First-principles data

[BEEF-vdW] NaBrF2 (P63/mmc): cell volume per atom = 19.5 Å³ per atom
[HSE] trigonal Al2SrH2 (P-3m1), in the SrGa2H2 lattice: average DOS within approximately ±0.2 eV of the Fermi level = 0.044 states/eV per atom
[HSEsol] tetragonal AgCu3 (I4/mmm): computed band gap = 0.00 eV
[r²SCAN+D3(BJ)] monoclinic ZnC4H4S4 (C2): average high-frequency dielectric constant = 3.528, long-wavelength refractive index n∞ averaged over polarisation directions = 1.878
[optB88-vdW] monoclinic Pt3Ir6Zr2Hf (C2/m): cell volume per atom = 16.0 Å³ per atom
[PET-MAD-S 1.6 (machine-learned potential)] trigonal In6As5Sb (P3m1): lowest zone-center optical phonon frequency (negative if imaginary) = 26.59 cm⁻¹, κl,avg (300 K) = 11.88 W m-1 K-1, 300 K lattice thermal conductivity (LTC) transverse to the c axis = 12.85 W m-1 K-1, c-axis lattice thermal conductivity at room temperature = 9.929 W m-1 K-1, mean phonon thermal conductivity κph at room temperature, excluding phonon-isotope scattering = 11.90 W m-1 K-1
[GGA-PBEsol] lithium niobite (NbLiO2), biaxial ε∥ = +1.6%, (11-20) plane (remark: without LO-TO splitting): maximum zone-center phonon frequency (no LO-TO splitting) = 692 cm⁻¹
[r²SCAN] K4SeS3 (P3m1): average high-frequency dielectric constant = 3.252, long-wavelength refractive index n∞ averaged over polarisation directions = 1.803
[HSE06+D3(BJ)] NbOClBr2 (C2), -0.8% uniaxial strain along [100]: lowest zone-center optical phonon frequency (negative if imaginary) = 42.34 cm⁻¹
[r²SCAN] tetragonal In2ZnTi (P4/mmm) (remark: doubtful: differences from other cells or methods may come from unequal k-meshes, smearings or other settings): lowest zone-center optical phonon frequency (negative if imaginary) = 98.28 cm⁻¹
[PET-MAD-S 1.6 (machine-learned potential)] cubic perovskite MgKF3: κl,avg (300 K) = 7.912 W m-1 K-1, mean phonon thermal conductivity κph at room temperature, excluding phonon-isotope scattering = 7.985 W m-1 K-1 [experiment: thermal conductivity = 10 W/(m K) (295 K)]
[PET-OMat-S (machine-learned potential)] orthorhombic Au2CaSr (Amm2): bulk elastic modulus = 41 GPa
[PET-OMat-S (machine-learned potential)] Zn3InAl (P63mc) (remark: without LO-TO splitting): maximum zone-center phonon frequency (no LO-TO splitting) = 259 cm⁻¹
[MACE-MPA-0 (machine-learned potential)] hexagonal Cu2Ni3Ba (P6/mmm): arithmetic mean of the Voigt and Reuss shear moduli = 37.25 GPa, modulus of elasticity (Hill average) = 97.60 GPa, elastic tensor component C11 = 123.3 GPa, elastic tensor component C12 = 67.24 GPa, elastic tensor component C13 = 58.10 GPa, elastic tensor component C33 = 159.6 GPa
[GGA-PBEsol] K2ZrH6 (P-62m): lowest zone-center optical phonon frequency (negative if imaginary) = 82.96 cm⁻¹, average high-frequency dielectric constant = 3.933, long-wavelength refractive index n∞ averaged over polarisation directions = 1.983, ne − no = 0.216
[GGA-PBEsol] rhombohedral ZnBeTe2 (R3m), biaxial ε∥ = +4.5%, (0001) plane (remark: without LO-TO splitting): maximum zone-center phonon frequency (no LO-TO splitting) = 461 cm⁻¹